Simulation summary

Within HSE06+D3, a two-dimensional crystal of monoclinic Zr₂Hf₃S₈Te₂ in Cm, monoclinic (2 layers) is found to have a calculated smallest direct gap of 0.756 eV.
A (11-20) slab of rhombohedral Hg₂Cd₂STe₃ in R3m, rhombohedral (9.0 Å film) was studied in hybrid DFT (HSE06), where its calculated smallest direct gap equals 1.698 eV.
The (010) surface of Ag2SiTe3 in P21/c (10.9 Å film) was studied in DFT (r2SCAN), where its calculated smallest direct gap equals 1.193 eV.
A sheet of Pt4S3Se3Te2 in Cm (1 layer) was studied in HISS+SOC, where its calculated smallest direct gap equals 0.937 eV.
Within EV93, a (11-20) slab of rhombohedral Zn₄HgSTe₄ in R3m, rhombohedral (6.4 Å film) is found to have a calculated smallest direct gap of 1.759 eV.
Within DFT-PBEsol, the (010) surface of BiNbO4 in C2/c (11.2 Å film) is found to have a calculated smallest direct gap of 2.772 eV. As measured, bulk BiNbO4 (P-1) has a band gap of 3.36 eV (powder, diffuse reflectance).
The (100) surface of Sr3SiO in Pnma (3.5 Å film) was studied in DFT (r2SCAN), where its calculated smallest direct gap equals 0.267 eV. As measured, bulk Sr3SiO (Pnma) has a band gap of 0.84 eV (powder, diffuse reflectance).
Within hybrid DFT (HSE06), a (11-20) slab of rhombohedral ZnMg₄Se₅ in R3m, rhombohedral (4.1 Å film) is found to have a calculated smallest direct gap of 3.733 eV.